At the GGA-PBEsol level, double perovskite Cs₂CuBiCl₆ [Fm3̄m] (under 8 GPa pressure) shows a calculated Eg^dir of 2.084 eV.
At the GLLB-SC level, Ba2 O6 Ti1 Zr1 [P4mm] (+2% strain along [100], no Poisson relaxation) shows a calculated Eg^dir of 4.845 eV.
According to GGA-PBE, Mo1 Si8 W3 [C2/m] has a near-Fermi-level density of states (DOS, window half-width ≈ 0.4 eV) of 0.137 states/eV per atom.
At the GGA-PBEsol level, Be1 S2 Se1 Zn2 [Imm2] shows a conduction-band effective mass of 0.20 m_0.
At the mBJ level, Ag2 Nb1 O6 Ta1 [P4/m] shows a calculated energy band gap of 1.54 eV.
According to PET-OMat-S (machine-learned potential), In3 Ni1 Sn1 [Cm] (remark: without LO-TO splitting) has a top zone-centre optical mode of 201 cm-1.
At the GGA-PBEsol level, C2 Sr1 V2 [P4mm] (spin polarization neglected) (remark: doubtful: it includes the strain energy of another functional's geometry) shows an energy difference E − EFM (reference initialized as FM) of 0.98 meV per V atom.
According to r²SCAN, gamma-Ge3N4 [Fd-3m] has a calculated energy band gap of 2.67 eV.
At the DFT-LDA level, O5 S1 Ti1 [Pnma] (+4.5% shear deformation between [100] and [001]) (remark: doubtful) shows a conduction-band effective mass of 1.04 m_0.
According to GGA-PBE, Ag1 Cr1 Te2 [R3m] (+1% (0001) biaxial strain) has a cell parameter a of 4.151 angstrom, a lattice parameter c of 21.53 angstrom, a crystal density of 6.436 g cm⁻³, a mean nearest-neighbor separation of 2.751 angstrom, a shortest center-to-vertex distance in the Ag coordination polyhedron of 2.717 angstrom and a longest center-to-vertex distance in the Ag coordination polyhedron of 3.091 angstrom.
At the MACE-MPA-0 (machine-learned potential) level, delta-HAlO₂ [Pmn2₁] shows a cell volume per atom of 7.3 Å³/atom. As measured, it has a volume of 7.05 Å³/atom (diffraction).
At the MACE-MPA-0 (machine-learned potential) level, C1 N1 Ti2 [R3̄m] shows a cell volume per atom of 9.9 Å³/atom.
According to GGA-PBE, Ge1 Hf2 Ni2 Si3 [Pm] (-2% [100] uniaxial strain) has a near-Fermi-level density of states (DOS, window half-width ≈ 0.2 eV) of 0.401 states/eV per atom, an E_strain of 3.041 meV/atom and a uniaxial tensile stress (negative in compression) of -3.263 GPa.
According to GGA-PBEsol, Nowotny–Juza lithium zinc phosphide (remark: without LO-TO splitting) has a top zone-centre optical mode of 379 cm-1. In the lab, it shows a highest zone-centre phonon of 363 cm⁻¹ (Raman scattering).
At the r²SCAN level, cubic BaSnO3 [Pm-3m] (-1.5% biaxial strain in the (111) plane) shows a cell volume per atom of 13.9 Å³/atom. When unstrained BaSnO3 (Pm-3m) is measured, the volume is 13.87 Å³/atom (diffraction).
According to GGA-PBEsol, an atomically thin sheet of Ga2 In2 S1 Se3 (remark: doubtful) has a reciprocal of the direction-averaged inverse hole effective mass of 3.063 m_0.